crystal; space group; case; theory; stiffness matrix element C33 [GPa]; stiffness matrix element C44 [GPa]; stiffness matrix element C66 [GPa]; expt.
corundum-type chromic oxide; -; -; optB86b-vdW; 336; 147; 87.3; C33 = 362 GPa (single crystal), C44 = 159 GPa (eskolaite, 298 K)
half-Heusler HfCoSb; F-43m; -; LAK; 286; 77.0; 77.0; -
antifluorite beryllium carbide; -; -; DFT-PBEsol; 581; 212; 212; -
Ca4LaO(BO3)3 (LaCOB); Cm; -; PBE+D3; 153; 31.2; 45.4; -
chromium germanium carbide MAX phase; P63/mmc; -; revPBE+D3; 381; 120; 89.8; -
jadarite (LiNaHSiB3O8); -; -; BLYP; 119; 28.9; 26.0; -
antifluorite magnesium germanide; Fm-3m; -; r2SCAN+rVV10; 126; 49.3; 49.3; C44 = 47 GPa (single crystal, 298 K, adiabatic)
spinel Sn3N4; Fd-3m; -; PBE+D3; 254; 128; 128; -
perovskite calcium tin oxide; -; -; DFT (r2SCAN); 265; 80.7; 99.4; -
alpha-quartz-type gallium orthoarsenate; P3121; -; r2SCAN+D4; 106; 27.9; 16.2; C33 = 103.5 GPa (single crystal, Brillouin spectroscopy), C44 = 30.7 GPa (single crystal, Brillouin spectroscopy), C66 = 19.12 GPa (single crystal, Brillouin spectroscopy)
Bi12GeO20; I23; -; revPBE+D3; 126; 27.4; 27.4; C44 = 25.5 GPa (single crystal, 300 K)
zinc-blende BP; F-43m; -; DFT (LDA); 358; 194; 194; C44 = 190 GPa (single crystal, picosecond interferometry at room temperature)
filled skutterudite Ru4LaSb12; -; -; LAK; 182; 42.0; 42.0; -
wurtzite GaN; P63mc; -; PBE+D3; 370; 89.8; 106; C33 = 390 GPa (wurtzite, 298 K), C44 = 105 GPa (298 K), C66 = 115.4 GPa (wurtzite, 0 K, antenna-transmission acoustic resonance)
AlTa2C MAX phase; -; -; revPBE+D3; 363; 174; 119; -
rock-salt samarium monosulphide; -; 4f electrons treated as valence; DFT (LDA); 201; 32.6; 32.6; C44 = 25 GPa (cubic)
SrGeO3; Pm-3m; -; revTPSS; 324; 149; 149; -
TiOCl; Pmmn; -; revPBE+D3; 37.7; 24.9; 47.8; -
NiO; Fm-3m; -; r2SCAN0; 422; 104; 104; C44 = 105 GPa
BeTe (beryllium telluride); F-43m; -; BEEF-vdW; 97.2; 48.6; 48.6; -
V6O13 (hexavanadium tridecaoxide); C2/m; -; DFT (LDA); 342; 67.9; 57.0; -
Au (gold); -; -; BEEF-vdW; 128; 25.0; 25.0; C44 = 41.95 GPa (single crystal, 293 K, adiabatic)
NaCl-type rubidium bromide; -; -; BEEF-vdW; 28.5; 4.1; 4.1; C44 = 3.9 GPa (rock-salt, single crystal, 300 K)
orthorhombic perovskite samarium scandate; -; -; DFT (r2SCAN); 298; 88.4; 108; -